First-principles data

Crystal  Space group  Case  Method  Remark  Result  experimental value
tetragonal lanthanum vanadate  I4₁/amd, #141  pressure: 1.5 GPa  SCAN+rVV10  -  average volume per atom 14.8 A^3/atom  LaVO4 (P21/c) at ambient pressure: volume 13.91 Å³/atom (diffraction)
Sr₂PbGe₃Sb₃As  Cm, #8  -  r2SCAN meta-GGA  doubtful: the gap is so narrow that the bands may be inverted  hole effective mass (harmonic mean over directions) 0.216 m₀  -
Zn₂Cd₄SeTe₅  P3m1, #156  -  PET-MAD-S 1.6 (machine-learned potential)  -  min. optical phonon freq. at Γ (imag. as negative) 17.67 cm^-1  -
tetragonal yttrium disilicide  -  -  HISS  -  near-Fermi-level density of states (DOS, window half-width ≈ 0.2 eV) 0.262 states/eV per atom  -
AgLaSn  P6₃/mmc, #194  -  OFR2  -  near-Fermi-level density of states (DOS, window half-width ≈ 0.2 eV) 0.248 states/eV per atom  -
D022 Pd₃In  -  +1.5% uniaxial deformation along [110]  HSE06 hybrid DFT  -  near-Fermi-level density of states (DOS, window half-width ≈ 0.2 eV) 0.267 states/eV per atom; average Fermi velocity 9.467 10⁵ m/s; strain energy 1.017 meV per atom; σ (uniaxial, tension positive) 1.285 GPa  -
Sc₂TeSe  P6̄m2, #187  +4.5% uniaxial deformation along [0001]  rSCAN  -  average volume per atom 23.2 A^3/atom  -
LaY₂Ga  P4/mmm, #123  -  PET-MAD-S 1.6 (machine-learned potential)  -  incompressibility 44 GPa  -